DFT results

We ran PBEsol on TaTi2VO8 (space group Pmmm) and found that its average DOS within approximately ±0.4 eV of the Fermi level is 0.435 states/eV per atom, its electron spin polarization in an energy window around EF is 60.72 % and its largest atomic spin magnetic moment is 1.332 μ_B.

When Mg3ZnS4 (space group Pm-3m) is calculated with SevenNet-0 (machine-learned potential), the GH is 36.32 GPa, the E_VRH is 93.35 GPa, the C11 is 106.1 GPa, the C12 is 55.51 GPa, the C44 is 46.30 GPa and the ν (Hill average) is 0.285.

We ran PBE on H2InCrO4 (space group Pm) and found that its formation enthalpy is -1.48 eV atom⁻¹.

When W3MoSe3Te5 (space group Pm) is calculated with r2SCAN+D3(BJ), the unit cell dimension a is 6.178 angstrom, the unit-cell parameter b is 3.403 angstrom, the unit cell dimension c is 13.84 angstrom, the density is 8.708 g/cc, the average nearest-neighbor distance ⟨dNN⟩ is 2.629 angstrom and the lattice angle β of the conventional cell is 93.89 deg.

When CuAuO2 (space group R-3m) is calculated with SevenNet-0 (machine-learned potential), the cell volume per atom is 14.0 Å³/atom.

We ran PBEsol on CoAl (space group R-3m) (-1.5% uniaxial strain along [11-20]) and found that its unit cell dimension c is 11.54 angstrom, its density is 6.006 g/cc, its average nearest-neighbor distance ⟨dNN⟩ is 2.458 angstrom, its shortest Al–neighbor distance in the first coordination shell is 2.458 angstrom, its first-shell Al bond distance (max.) is 2.686 angstrom and its mean transverse strain ε_trans is 0.459 %. Experimentally, unstrained Co0.4989Al0.4989 (alloy, B2, Pm-3m) has a density of 6000 kg/m³ (polycrystal).

When Li2Zn (space group P6/mmm) is calculated with PBEsol, the cell volume per atom is 14.7 Å³/atom.

We ran LDA on a sheet of MoReSe4 and found that its average DOS within approximately ±0.2 eV of the Fermi level is 0.390 states/eV per atom.

When ReFeCoNi (space group Pmmm) is calculated with SevenNet-0 (machine-learned potential) (remark: not the ground state; without LO-TO splitting), the highest-frequency Γ mode without LO–TO splitting is 231 cm^-1.

We ran PBE0@PBE on In3Al2BN6 (space group P31m) and found that its calculated direct band gap is 2.484 eV.

When VWSe4 (space group P-6m2) is calculated with LDA, the average DOS within approximately ±0.2 eV of the Fermi level is 0.562 states/eV per atom, the electron spin polarization in an energy window around EF is -5.75 % and the largest atomic spin magnetic moment is 0.148 μ_B.

We ran PET-OMat-S (machine-learned potential) on Pb4SSeTe2 (space group C2) and found that its formation enthalpy is -0.46 eV atom⁻¹.

We ran PBEsol on chromic oxide (space group R-3c) (uniaxial strain ε = +0.75% along [11-20]) (remark: doubtful: the k-points may have missed a band edge, or a crossing of bands) and found that its electron band mass is 1.64 m_0.

We ran PBE on SrCoSi2 (space group I4/mmm) (4 GPa) and found that its cell volume per atom is 19.3 Å³/atom.

When Lu4OsFe6Ge6 (space group Im-3m) is calculated with PBE, the largest atomic spin magnetic moment is 1.510 μ_B.

We ran PET-OMAD-S (machine-learned potential) on KCuO (space group I4/mmm) and found that its bulk modulus B0 is 35 GPa.

We ran PET-MAD-S 1.6 (machine-learned potential) on HfNbSi2C4 (space group P3m1) (uniaxial strain ε = -1.5% along [0001]) and found that its energy difference ΔE with respect to the unstrained lattice is 1.992 meV/atom and its σ_uniaxial (tensile > 0) is -3.190 GPa.

We ran PBE on RbKAu6S4 (space group Cm) and found that its harmonic average of the effective mass of holes over crystal directions is 1.474 m_0.

We ran LDA on a sheet of Zr2S3Se (keeping the Sn2S3Se lattice) and found that its calculated energy gap is 0.78 eV.

When zinc-blende GaAs (space group F-43m) is calculated with LDA, the GH is 45.93 GPa, the E_VRH is 114.0 GPa, the C11 is 116.3 GPa, the C12 is 52.06 GPa and the C44 is 58.38 GPa. Measurements on it find a shear modulus of 46.6 GPa, a Young's modulus of 119 GPa (single crystal), a C11 of 118.8 GPa (single crystal, 293 K, ultrasonic), a C12 of 53.8 GPa (zincblende, 300 K, recommended value) and a C44 of 59.4 GPa (zinc blende, 300 K).

When hafnium silicon selenide (space group P4/nmm) (biaxially strained by +2% in the (001) plane, cell otherwise fixed) is calculated with r²SCAN, the lowest optical phonon frequency at Γ (imaginary shown as negative) is 84.06 cm^-1.

We ran PW91 on HfMoSi (space group Pnma) and found that its calculated energy gap is 0.00 eV.

When Sc3NTe3 (space group P-62m) is calculated with PBE, the average DOS within approximately ±0.2 eV of the Fermi level is 0.076 states/eV per atom.

When SnGeO4 (space group P-42_1m) is calculated with rigid-ion Morse (force field), the GH is 139.3 GPa, the E_VRH is 351.1 GPa, the C11 is 366.4 GPa, the C12 is 189.2 GPa, the C13 is 147.5 GPa and the C33 is 504.7 GPa.

When RuMo3N4 (space group P6_3mc) (5 GPa) is calculated with PBEsol, the calculated energy gap is 0.00 eV.

We ran PBE on SnSi5C4Ge2 (space group P3m1) (uniaxial strain ε = +2.4% along [1-100]) and found that its unit cell dimension a is 3.467 angstrom, its unit cell dimension c is 17.34 angstrom, its density is 4.226 g/cc, its average nearest-neighbor distance ⟨dNN⟩ is 1.993 angstrom, its shortest Sn–neighbor distance in the first coordination shell is 2.143 angstrom and its first-shell Sn bond distance (max.) is 2.150 angstrom.

When wurtzite cadmium(II) sulfide (3 GPa) is calculated with Stillinger-Weber (force field), the cell volume per atom is 23.7 Å³/atom. In the lab, CdS (P63mc) at ambient pressure shows a volume of 25.12 Å³/atom (diffraction).

We ran r²SCAN on BaSrHfZrO6 (space group Pmmm) (uniaxial strain ε = +1% along [001]) and found that its electron band mass is 0.51 m_0.

When rock-salt aluminium nitride is calculated with MACE-MPA-0 (machine-learned potential), the bulk modulus B0 is 249 GPa. In the lab, AlN (Fm-3m) shows a bulk modulus of 295 GPa (powder, diamond anvil cell equation of state).

When tr6-calcium disilicide is calculated with r²SCAN, the unit cell dimension a is 3.867 angstrom, the unit cell dimension c is 30.39 angstrom, the density is 2.436 g/cc, the average nearest-neighbor distance ⟨dNN⟩ is 2.607 angstrom and the minimum distance from Ca to any other atom is 3.018 angstrom. When it is measured, a = 3.856, c = 30.652 Å (6R polytype, hexagonal setting, powder X-ray diffraction with LaB6 standard) and the density is 2.5 g/cm³ (298 K).

When perovskite cadmium metastannate is calculated with SCAN (remark: doubtful: it includes the strain energy of another functional's geometry), the formation enthalpy is -1.67 eV atom⁻¹.

We ran GW (G0W0 from PBEsol) on cubic perovskite rubidium trifluorocadmate and found that its calculated energy gap is 6.07 eV.